Simulation summary

Compound  Symmetry  Functional  Volume [Å³/atom]  lab value
monoclinic AlGaO$_3$  C2/m  MACE-MPA-0 (machine-learned potential)  10.4  -
zinc-blende aluminum arsenide  F$\bar{4}$3m  GFN1-xTB (tight binding)  21.7  volume 22.67 Å³/atom (diffraction)
cubic rubidium cadmium chloride  Pm$\bar{3}$m  DFT-LDA  26.4  RbCdCl3 (Pnma): volume 26.90 Å³/atom (diffraction)
cubic Mo$_3$SiC$_4$  P$\bar{4}$3m  GGA-PBE  12.3  -
tetragonal In$_4$AlP$_4$Sb  I$\bar{4}$  MACE-MPA-0 (machine-learned potential)  26.7  -
monoclinic Ni$_5$Pt$_3$GeSi$_7$  Pm  PET-OMat-S (machine-learned potential)  13.6  -
hexagonal HfNbN$_2$  P$\bar{6}$m2  GGA-PBE  11.2  -
monoclinic GeSi$_2$  C2/m  PET-OMat-S (machine-learned potential)  21.4  -
body-centered cubic vanadium  -  GGA-PBEsol  12.9  volume 13.86 Å³/atom (diffraction)
hexagonal Cr$_2$SbTe  P$\bar{6}$m2  GGA-PBEsol  19.9  -
YTaSi2  Pmc21  MACE-MPA-0 (machine-learned potential)  18.0  -
triclinic ScIn$_2$Ga$_3$Al$_6$P$_{12}$  P1  DFT-LDA  21.0  -
orthorhombic Ga$_2$Al$_2$BiAs$_3$  Fmm2  PET-OMat-S (machine-learned potential)  25.8  -
Al10As2Sb5P3  Pm  GGA-PBEsol  25.0  -
m-lanthanum niobate  -  GGA-PBEsol  13.6  volume 13.85 Å³/atom (diffraction)
hexagonal Mg$_3$Au  P6$_3$/mmc  GGA-PBEsol  19.8  volume 19.72 Å³/atom (diffraction)